Formula, Space group, System, Functional, Result, experiment
Pb4HfSn3O12, "R3, #146", -, DFT-HSE06, calculated E_g 4.0 eV, -
ZrSiTe, P4/nmm, -, rev-vdW-DF2, formation energy per atom -0.8 eV per atom, -
Si3As4O12, "C2, #5", -, r2SCAN+rVV10, calculated E_g 4.1 eV, -
Cs2Ni2W3O12, C2/m, -, r2SCAN+U, maximum local magnetic moment 1.69 Bohr magnetons; saturation magnetisation μ_0M_s 0.00 T; energy advantage of parallel spin alignment over the best alternative arrangement -1 meV per magnetic atom, -
ordered Sn0.5Ge0.5Te, "Cc, #9", -, DFT-r2SCAN, G 19 GPa; Young's modulus 48 GPa, -
Ba2Pd, "P6_3/mmc, #194", -, DFT-r2SCAN, formation energy per atom -0.3 eV per atom, -
(NH4)4NbW4O15, "P-4, #81", -, DFT-r2SCAN, G 124 GPa; Young's modulus 312 GPa, -
Ag2ZnSnS4, C2221, -, DFT-r2SCAN, net spin moment 0.0 μB per atom, -
2H-silver aluminate, -, -, TASK, calculated min. direct gap minus E_g (TASK mGGA) 1.09 eV, -
alpha-PbO2-type germanium dioxide, -, -, DFT-r2SCAN, bulk modulus K 263 GPa, "bulk modulus = 256 GPa (powder, diamond-anvil X-ray diffraction)"
CuCd3AlTe5, "P1, #1", -, DFT-HSE06, calculated E_g 1.7 eV, -
BaSrSi, "Pnma, #62", -, DFT-r2SCAN, ε_elec from r2SCAN 15.77, -
Li6LaSb3, R-3m, (10-17) surface, DFT-r2SCAN, surface energy σ 0.6 J m⁻², -
Ti6C2N, P42/mnm, -, DFT-r2SCAN, formation energy per atom -1.0 eV per atom, -
silica, "I-42d, #122", -, DFT-r2SCAN, ε_∞ 2.21; minimum optical phonon frequency at q = 0 -51 cm-1; highest phonon frequency at Γ with the non-analytical term correction 1273 cm-1, SiO2 (phase not stated): electronic permittivity = 2.3 (square of refractive index)
Li2TaNbO6, "R3, #146", -, Boltzmann equation in r2SCAN, "proportion of κ_L due to wave-like phonon tunnelling at 300 K (Boltzmann equation, r2SCAN) 9.00 %; max/min LTC anisotropy at 300 K (DFT-r2SCAN + BTE) 1.33; r2SCAN BTE phonon thermal conductivity κ_ph in the direction of poorest heat conduction at 300 K 4.42 W/mK; average frequency-normalised phonon linewidth at 300 K (Boltzmann transport, r2SCAN) 2.80 %; avg. lattice thermal conductivity (LTC) at 300 K with the r2SCAN meta-GGA 4.91 W/mK", -